[GGA-PBE] ordered Rb0.2Li0.8Br (P2_1): density = 2.88 g/cm³, energy above competing phases = 19 meV/atom, cohesive energy = 3.00 eV/atom
[G₀W₀@r²SCAN] Hg2CsI5 (R32), start: r²SCAN: least direct gap by G0W0 from r2SCAN = 2.61 eV, excess of the least direct gap over the band gap by G0W0 from r2SCAN = 0.00 eV
[PBEsol+DMFT at 600 K, paramagnetic] Rb2FeI4 (P21): largest instantaneous local moment along one axis by DMFT = 3.88 μB, paramagnet's largest lasting local moment along one axis by DMFT = 3.9 μB, gap of the paramagnet by DMFT = 2.5 eV
[GGA-PBE] Zn2PO5H (P-1): formation energy = -1.7 eV/atom
[HSE06] ordered BaHf0.5Zr0.5O3 (Fm-3m): theoretical band gap = 4.9 eV
[r²SCAN+U] Fe5Pd2O12 (P-1): formation energy = -1.2 eV/atom
[r²SCAN] PbB2F8 (C2): net magnetic moment = 0.0 μB/atom
[GGA-PBE] anti-Th3P4-type La4Sb3: net magnetic moment = 0.0 μB/atom
[r²SCAN] MoCr2AsO8 (Immm): density = 5.58 g/cm³, cohesive energy = 5.20 eV/atom
[r²SCAN] HoAu (Cmcm): density = 12.98 g/cm³, energy above competing phases = -93 meV/atom, states at Fermi level = 0.64 per eV per atom
[r²SCAN] BaF2 (P-62m): net magnetic moment = 0.0 μB/atom
[r²SCAN+U] FeNaO2 (C2/c): formation energy = -1.7 eV/atom; vs experiment: Na2Fe2O4 (phase not stated): formation enthalpy = -1330.5 kJ/mol (298 K)
[r²SCAN+DMFT on the frontier bands at 600 K, paramagnetic] NiCs2F5 (P4/mmm), bands: r2scan, kelvin: 600: paramagnet's gap by DMFT on the frontier bands = 6.3 eV, paramagnet's lasting local moment along one axis by DMFT on the frontier bands = 2.7 μB
[GGA-PBE] U2SbTe (P4/mmm): volume = 26 Å³/atom
[r²SCAN] AuRbS2 (P4/mbm): formation energy = -0.7 eV/atom
[r²SCAN] Hf3Tl (R3m): bulk modulus = 103 GPa
[r²SCAN] AgFeLi2As2 (P-4m2): net magnetic moment = 0.0 μB/atom
[GGA-PBE] Sc5Si3 (I4/mcm): formation energy = -0.7 eV/atom; vs experiment: Sc5Si3 (P63/mcm): formation enthalpy = -719.1 kJ/mol (solute-solvent drop calorimetry at 1473 K)
[GGA-PBE] CrCs3Cl6 (P2_1/c): density = 3.10 g/cm³, energy above competing phases = 20 meV/atom, cohesive energy = 3.20 eV/atom
[r²SCAN] Ru2Lu (P6_3/mmc): volume = 17 Å³/atom
[GGA-PBE] RbEu2O4B (C2/c): theoretical least direct gap = 0.15 eV
[r²SCAN+rVV10] Tl2Cd3Te4 (P42/nnm): net magnetic moment = 0.0 μB/atom
[r²SCAN+rVV10] TlSbP2Se6 (P-31c): net magnetic moment = 0.0 μB/atom
[r²SCAN] NaGaC (P4/nmm): density = 4.22 g/cm³, cohesive energy = 3.33 eV/atom